DFT results

Within SevenNet-l3i5 (machine-learned potential), Ba₇Bi₃N₂ [I4/mmm] (remark: without LO-TO splitting) is found to have a highest zone-center phonon frequency of 153 cm-1.
TiPt₂Al [P4/mmm] ((001) biaxial strain, ε = -1%) was studied in PBEsol (remark: without LO-TO splitting), where its highest zone-center phonon frequency equals 352 cm-1.
CaPdRuGe₂ [I-4m2] was studied in MACE-MPA-0 (machine-learned potential) (remark: without LO-TO splitting), where its highest zone-center phonon frequency equals 222 cm-1.
Within HISS, TiW4 [I4/m] (remark: without LO-TO splitting) is found to have a highest zone-center phonon frequency of 306 cm-1.
Within PBEsol, Rh₂CoAgAl₄ [R-3m] (remark: without LO-TO splitting) is found to have a highest zone-center phonon frequency of 341 cm-1.
MgRh₂CoC [P4/mmm] was studied in HSE06 (remark: doubtful: the run may have ended in a false, metastable or unconverged electronic or spin state; without LO-TO splitting), where its highest zone-center phonon frequency equals 548 cm-1.
Within PET-OMat-S (machine-learned potential), FeCo4In5 [P4/mmm] (remark: without LO-TO splitting) is found to have a highest zone-center phonon frequency of 200 cm-1.
KSrCO₃F [P-6m2] ((0001) biaxial strain, ε = -3%) was studied in PBEsol (remark: without LO-TO splitting), where its highest zone-center phonon frequency equals 1452 cm-1.
Hf₃Bi₂Sb [Cmcm] was studied in PBEsol (remark: without LO-TO splitting), where its highest zone-center phonon frequency equals 177 cm-1.
TiRh₂Al [P4/mmm] was studied in PET-OMat-S (machine-learned potential) (remark: without LO-TO splitting), where its highest zone-center phonon frequency equals 358 cm-1.
CaV₂O₆ [P-31m] was studied in MACE-MPA-0 (machine-learned potential) (remark: without LO-TO splitting), where its highest zone-center phonon frequency equals 701 cm-1. In the lab, CaV2O6 (C2/m) shows a highest zone-centre phonon of 958 cm⁻¹ (powder, Raman spectroscopy).
Within r2SCAN, Zr₂CrMnCo₂ [Cmcm] (remark: doubtful: it relaxed to a cell whose proportions differ from the given one's by over 8%; without LO-TO splitting) is found to have a highest zone-center phonon frequency of 318 cm-1.
KSrHgSb [P-43m] was studied in PET-OMat-S+D3(BJ) (machine-learned potential) (remark: without LO-TO splitting), where its highest zone-center phonon frequency equals 147 cm-1.
Within PET-OMAD-S (machine-learned potential), AgInBi [R3m] (remark: without LO-TO splitting) is found to have a highest zone-center phonon frequency of 133 cm-1.
Within PET-OMat-S (machine-learned potential), Ti₃Co₅Al₄ [Pmm2] (remark: without LO-TO splitting) is found to have a highest zone-center phonon frequency of 422 cm-1.
C5H5NO3S [P21/c] (at 6 GPa) was studied in rVV10 (remark: without LO-TO splitting), where its highest zone-center phonon frequency equals 3246 cm-1.